## rock salt MgO
revTPSS results
longitudinal sound speed: 9.60 km s⁻¹
shear wave velocity: 5.99 km s⁻¹
Debye temperature: 927 K
experiment: longitudinal speed of sound 9.699 km/s (rock salt, 298 K, Hill average from single-crystal constants, ultrasonic pulse), transverse speed of sound 6.046 km/s (rock salt, 298 K, Hill average of single-crystal elastic constants, ultrasonic pulse), Debye temperature 946 K (limit as T approaches 0 K)

## WB4 (P63/mmc)
revTPSS results
isotropic shear modulus: 221 GPa
isotropic Young's modulus: 536 GPa
ν (polycrystalline): 0.213
c11: 580 GPa
c12: 135 GPa
c13: 108 GPa

## CdSb (No. 61)
optB88-vdW results
a: 6.607 angstrom
length of lattice vector b: 8.371 angstrom
c lattice constant: 8.674 angstrom
experiment: a = 6.471, b = 8.253, c = 8.526 Å (quoted from Almin, on the paper's own axes)

## antifluorite Rb2S (Fm-3m)
PBEsol results
volume: 37.7 Å^3/atom
experiment: volume 37.31 Å³/atom (diffraction)

## Ti2GaN (P63/mmc)
RPBE results
volume: 13.4 Å^3/atom

## trigonal Mg3Sb2, lattice parameters and atomic positions from r2SCAN+rVV10
LC-ωPBE results
calculated min. direct gap: 5.83 eV

## xenotime TmPO4
r2SCAN+D3 results
volume: 11.4 Å^3/atom
experiment: volume 11.62 Å³/atom (diffraction)

## CsCuS6 (No. 2)
vdW-DF-cx results
heat of formation: -0.38 eV/atom

## Sm4GaSbS9 (No. 41)
AM05 results
a: 13.562 angstrom
length of lattice vector b: 13.863 angstrom
c lattice constant: 14.220 angstrom
experiment: a = 13.64, b = 13.983, c = 14.166 Å (293 K, diffraction, on the paper's own axes)

## Na2ZnGe2S6 (Cc), on the r2SCAN structure
G₀W₀@PBE results
calculated energy gap: 3.90 eV
experiment: band gap 3.25 eV

## TiOBr (No. 59)
BEEF-vdW results
volume: 20.2 Å^3/atom
experiment: volume 18.77 Å³/atom (diffraction)

## AgBiP2S6 (No. 2)
rev-vdW-DF2 results
volume: 22.0 Å^3/atom
experiment: volume 21.67 Å³/atom (293 K, diffraction)

## CaSnO3 (No. 62)
HSEsol results
a: 5.634 angstrom
length of lattice vector b: 7.823 angstrom
c lattice constant: 5.466 angstrom
experiment: a = 3.93 Å (E2_1 (perovskite type), on the paper's own axes)

## rock salt BaSe (No. 225)
PBE+D3 results
remark: without LO-TO splitting
top zone-centre optical mode: 108 cm-1
experiment: highest zone-centre phonon 100 cm⁻¹ (infrared reflection TO mode)

## KV2O4(IO3)3 (Ima2)
SCAN results
a: 13.772 angstrom
length of lattice vector b: 10.215 angstrom
c lattice constant: 7.997 angstrom
experiment: a = 14.136, b = 10.201, c = 8.064 Å (293 K, diffraction, on the paper's own axes)

## CrB (Cmcm)
revPBE results
volume: 8.5 Å^3/atom
experiment: volume 8.55 Å³/atom (diffraction)

## TiNiSb (F-43m)
optB88-vdW results
volume: 17.5 Å^3/atom
experiment: volume 16.87 Å³/atom (diffraction)

## MnSn2 (I4/mcm)
PBE results
heat of formation: 0.03 eV/atom
experiment: formation enthalpy -27.4 kJ/mol, or -0.0947 eV/atom (tetragonal, 298 K)

## orthorhombic PbHfO3 (No. 55)
r2SCANh results
calculated energy gap: 3.91 eV
experiment: band gap 3.4 eV (perovskite, optical measurement)

## SbSBr (Pnma)
LAK results
volume: 29.2 Å^3/atom
experiment: volume 26.18 Å³/atom (diffraction)

## C15 YFe2 (No. 227)
PET-OMat (a learned potential that was trained on PBE), at its own relaxed structure and not DFT's results
heat of formation: -0.04 eV/atom

## rock-salt ThN (Fm-3m)
r2SCAN results
a: 5.169 angstrom
experiment: a = 5.159 Å (fcc)

## chalcopyrite CuGaTe2
OFR2 results
K0: 58 GPa
experiment: bulk modulus 51.5 GPa (from speeds of sound)

## Bi3(TeO6)(BO3) (No. 173), geometry optimized with r2SCAN
QSGW results
calculated min. direct gap: 5.64 eV

## PdCrO2 (R-3m)
PBE0 results
c33: 574 GPa
c44: 53.0 GPa
c66: 83.0 GPa

## GdCd4O(BO3)3 (No. 8)
PBEsol results
calculated min. direct gap: 2.19 eV

## rock salt RbF
revPBE results
volume: 25.6 Å^3/atom
experiment: volume 22.43 Å³/atom (diffraction)

## Cs2AgVS4 (No. 70)
LDA results
heat of formation: -1.03 eV/atom

## IrGe (No. 62)
revTPSS results
volume: 15.3 Å^3/atom
experiment: volume 15.37 Å³/atom (diffraction)

## Sr(N3)2 (Fddd)
r2SCAN0 results
calculated min. direct gap: 6.08 eV

## rutile NiF2 (No. 136)
revPBE+D3 results
remark: D3 may have made this false
isotropic shear modulus: 36.2 GPa
isotropic Young's modulus: 97.5 GPa
ν (polycrystalline): 0.348
c11: 123 GPa
c12: 103 GPa
c13: 81.6 GPa
experiment: shear modulus 45.2 GPa (single crystal, Voigt-Reuss-Hill average of measured single-crystal constants), Poisson's ratio 0.331 (rutile, 300 K, Hill average from single-crystal elastic constants, ultrasonic pulse), C11 145 GPa (300 K, ultrasonic pulse superposition), C12 110.4 GPa (300 K, ultrasonic pulse superposition), C13 90.9 GPa (300 K, ultrasonic pulse superposition)

## C15 CePt2
vdW-DF3-opt2 results
Ce spin magnetic moment ms: 0.68 Bohr magnetons